{"compound": "orthorhombic CoPtGe₂", "space_group": "Pmc2₁", "method": "SevenNet-l3i5 (machine-learned potential)", "formation energy from the elements [eV per atom]": -0.36}
{"compound": "tetragonal Zn₄HgTe₅", "space_group": "I-4", "method": "Stillinger-Weber (force field)", "atomic volume [Å^3/atom]": 29.4}
{"compound": "tetragonal ZrSiC₂", "space_group": "P-4m2", "method": "PBEsol", "volumetric mass density [g cm⁻³]": 4.535, "average nearest-neighbor distance ⟨dNN⟩ [Å]": 1.995, "lattice constant a [Å]": 3.293, "c [Å]": 4.841, "avg. NN distance at the Zr site (4 neighbors) [Å]": 2.157}
{"compound": "monoclinic Ca₂Mg₄PBi₃", "space_group": "Cm", "method": "LDA", "remark": "doubtful; without LO-TO splitting", "top zone-centre optical mode [cm⁻¹]": 307}
{"compound": "tetragonal Nb₂SiN", "space_group": "P4/mmm", "method": "PET-OMAD-S (machine-learned potential)", "remark": "without LO-TO splitting", "top zone-centre optical mode [cm⁻¹]": 509}
{"compound": "tetragonal InScLu₂N₄", "space_group": "I-4m2", "system": "biaxially strained by -2.25% in the (110) plane", "method": "MACE-MPA-0 (machine-learned potential)", "energy difference ΔE with respect to the unstrained lattice [meV atom⁻¹]": 18.16, "average in-plane normal stress (+ tensile, − compressive) [GPa]": -10.49}
{"compound": "cubic CoLiO₂", "space_group": "Fd-3m", "method": "r2SCAN", "maximum local spin moment [μ_B]": 0.000}
{"compound": "cubic TiSrO₃", "space_group": "Pm-3m", "system": "-1.5% uniaxial strain parallel to [111]", "method": "PBE", "atomic volume [Å^3/atom]": 12.1, "expt.": "unstrained TiSrO3 (Pm-3m): volume = 11.91 Å³/atom (diffraction)"}
{"compound": "PtSSe", "system": "2D form, under an in-plane biaxial strain of -0.8%", "method": "PBEsol", "average nearest-neighbor distance ⟨dNN⟩ [Å]": 2.422, "distance between the outermost atomic planes [Å]": 2.560, "shortest bond length from Pt to its first coordination sphere [Å]": 2.398, "longest Pt–X distance (X = first-shell neighbor) [Å]": 2.471}
{"compound": "hexagonal La₂O₃", "space_group": "P-3m1", "system": "biaxially strained by -1.6% in the (0001) plane", "method": "PET-OMat-S+D3(BJ) (machine-learned potential)", "remark": "without LO-TO splitting", "top zone-centre optical mode [cm⁻¹]": 442, "expt.": "unstrained La2O3 (P-3m1): highest zone-centre phonon = 408 cm⁻¹ (single crystal, Raman spectroscopy)"}
{"compound": "trigonal MoWS₃Te", "space_group": "P3m1", "system": "applied [1-100]–[0001] shear of +2.25%", "method": "LDA", "calculated energy gap [eV]": 0.42}
{"compound": "orthorhombic Al₂GaAs₃", "space_group": "Imm2", "system": "-2.4% uniaxial strain parallel to [100]", "method": "mBJ", "direction-averaged hole mass mh (harmonic mean) [m_e]": 0.267}
{"compound": "Pb2TiSnO6", "space_group": "P4/mmm", "method": "SevenNet-l3i5 (machine-learned potential)", "lowest zone-center optical phonon frequency (negative if imaginary) [cm⁻¹]": -230.4}
{"compound": "tetragonal AlRuLa₂O₆", "space_group": "I4/m", "method": "PBEsol", "net magnetic moment μ [Bohr magnetons per atom]": 0.10}
{"compound": "TiCd", "space_group": "Pm-3m", "method": "r2SCAN", "volumetric mass density [g cm⁻³]": 7.189, "average nearest-neighbor distance ⟨dNN⟩ [Å]": 2.886, "lattice constant a [Å]": 3.333, "minimum nearest-neighbour distance for Cd [Å]": 2.886}
{"compound": "monoclinic Al₃InP₂Sb₂", "space_group": "Pm", "method": "MACE-MPA-0 (machine-learned potential)", "atomic volume [Å^3/atom]": 26.0}
{"compound": "AgCu2Al3", "space_group": "P2/m", "method": "LDA", "density of states within about 0.2 eV of the Fermi energy [states/eV per atom]": 0.310}
{"compound": "tetragonal CrWN", "space_group": "P4/nmm", "system": "using the NbCrN cell parameters", "method": "rSCAN", "density of states within about 0.2 eV of the Fermi energy [states/eV per atom]": 0.459}
{"compound": "Ruddlesden-Popper ZrSr₂O₄", "space_group": "I4/mmm", "system": "+1% uniaxial strain parallel to [110]", "method": "HSE06@PBE", "calculated minimum direct energy gap [eV]": 5.288}
{"compound": "LaIBr", "space_group": "P-3m1", "system": "P-3m1 order with 10% unlike pairs", "method": "optB88-vdW", "remark": "doubtful", "density of states within about 0.4 eV of the Fermi energy [states/eV per atom]": 0.850}
{"compound": "tetragonal InMn₂LiTe₄", "space_group": "I-42m", "method": "PBE", "effective mass of electrons [m_e]": 0.80}
{"compound": "trigonal SnSi₂", "space_group": "P3m1", "method": "MACE-MPA-0 (machine-learned potential)", "atomic volume [Å^3/atom]": 25.1}
{"compound": "V4AlS8", "space_group": "F-43m", "method": "PBE", "remark": "doubtful: the average over energy may be far from the value at the Fermi level itself, and can even change the other way", "spin polarization near the Fermi level [%]": -27.91}
{"compound": "GaInO3", "space_group": "R-3", "method": "GLLB-SC", "calculated energy gap [eV]": 3.71, "expt.": "GaInO3 (β-Ga2O3 type, C2/m): band gap = 3.3 eV (approximate)"}
{"compound": "ReHfS₂Se₂", "system": "2D form, using the MoReS₂Se₂ cell parameters", "method": "r2SCAN", "remark": "doubtful", "workfunction [eV]": 5.76}
{"compound": "trigonal Zn₂HgMgS₄", "space_group": "P3m1", "system": "biaxially strained by +2.4% in the (0001) plane", "method": "PET-OMat-S (machine-learned potential)", "energy difference ΔE with respect to the unstrained lattice [meV atom⁻¹]": 8.346, "average in-plane normal stress (+ tensile, − compressive) [GPa]": 2.341}
{"compound": "hexagonal ReWS₂Te₂", "space_group": "P-6m2", "method": "PBE+D3(BJ)", "density of states within about 0.2 eV of the Fermi energy [states/eV per atom]": 0.337}
{"compound": "tetragonal ScZn₂CuSe₄", "space_group": "I-42m", "system": "biaxially strained by -3% in the (001) plane", "method": "PBE", "lattice constant a [Å]": 5.550, "c [Å]": 12.24, "volumetric mass density [g cm⁻³]": 4.890, "average nearest-neighbor distance ⟨dNN⟩ [Å]": 2.466, "shortest bond length from Zn to its first coordination sphere [Å]": 2.469, "longest Zn–X distance (X = first-shell neighbor) [Å]": 2.469}
{"compound": "Nb3WPd4Si4", "space_group": "Pm", "method": "vdW-DF", "remark": "doubtful: it includes the strain energy of another functional's geometry", "formation energy from the elements [eV per atom]": -0.36}
{"compound": "monoclinic Al₂B₃N₅", "space_group": "C2", "method": "PBE0", "calculated minimum direct energy gap [eV]": 5.872}
{"compound": "KNaZn2F6", "space_group": "Fm-3m", "system": "+3% uniaxial strain along [001], other dimensions held", "method": "HSE06@PBE", "calculated energy gap [eV]": 5.74}
{"compound": "tetragonal TaAlSr₂O₆", "space_group": "P4/mmm", "method": "r2SCAN", "atomic volume [Å^3/atom]": 12.1}